Computed values

Task: estimate the MACE-MPA-0 (machine-learned potential) result for AgCuIn₂Se₂Te₂ (C2).
Answer: volume 30.1 A^3/atom

Q: What does Stillinger-Weber (force field) give for Cd3ZnSe4 (I-42m)?
A: The volume is 26.4 A^3/atom.

Q: What does r²SCAN give for MgZn₂O₃ (I4̄m2) (at 2 GPa)?
A: The volume is 11.7 A^3/atom.

Q: What does LDA+U give for SrV2PdS8 (P-3)?
A: The volume is 19.9 A^3/atom.

Task: estimate the HSE06 result for MgLaNO (Pmc2₁).
Answer: volume 16.3 A^3/atom

Q: What does optB88-vdW give for Ti₂TaCu₃ (P2/m)?
A: The volume is 14.7 A^3/atom.

Task: estimate the r²SCAN result for NbW2Mo9 (Immm) (-0.75% biaxial strain in the (010) plane).
Answer: volume 15.7 A^3/atom

Q: What does rVV10 give for InS (Fmm2)?
A: The volume is 27.6 A^3/atom.
Measurements on InS (Pnnm) find a volume of 23.29 Å³/atom (diffraction).

Q: What does r²SCAN give for Rh3Sn (I4/mmm)?
A: The volume is 15.1 A^3/atom.

Q: What does PET-OMat-S (machine-learned potential) give for SrSbAs (Cmcm)?
A: The volume is 29.3 A^3/atom.

Task: estimate the optB86b-vdW result for Hf2O (Pnnm).
Answer: volume 15.1 A^3/atom

Q: What does PBEsol give for BeHgS2 (R3m)?
A: The volume is 19.3 A^3/atom.

Q: What does r²SCAN give for Sr2NiCu (Amm2)?
A: The volume is 27.0 A^3/atom.

Task: estimate the PET-OMAD-S (machine-learned potential) result for SrAgCuSi2 (F222).
Answer: volume 18.2 A^3/atom

Task: estimate the PBEsol result for Cs₂K₂TiTe₄ (C222).
Answer: volume 53.7 A^3/atom

Q: What does CHGNet 0.3.0 (machine-learned potential) give for Ba₃Cu₂O₅ (Immm)?
A: The volume is 16.8 A^3/atom.

Task: estimate the PET-OMAD-S (machine-learned potential) result for Ba₂LaNbO₆ (I4/m) (-1.6% uniaxial strain along [100]).
Answer: volume 16.0 A^3/atom
Experiment gives unstrained Ba2LaNbO6 (C2/m) a volume of 16.10 Å³/atom (diffraction).

Task: estimate the PBEsol+D3(BJ) result for Cs₃RbAu₂As₂ (Pm).
Answer: volume 30.9 A^3/atom

Task: estimate the PET-OMat-S (machine-learned potential) result for Mg₂Pb₄Se₅Te (P3m1).
Answer: volume 36.0 A^3/atom

Task: estimate the r²SCAN result for Rh₄SiP (R3̄m).
Answer: volume 14.2 A^3/atom

Q: What does r2SCAN+rVV10+SOC give for SnMoS₄ (Cm)?
A: The volume is 20.5 A^3/atom.

Q: What does PBEsol give for CuAl₄ (I4/mmm)?
A: The volume is 14.9 A^3/atom.

Q: What does BEEF-vdW give for HfNbGe₂ (R3̄m)?
A: The volume is 19.1 A^3/atom.

Q: What does r2SCAN+SOC give for Pt₂B (P6₃/mmc)?
A: The volume is 12.7 A^3/atom.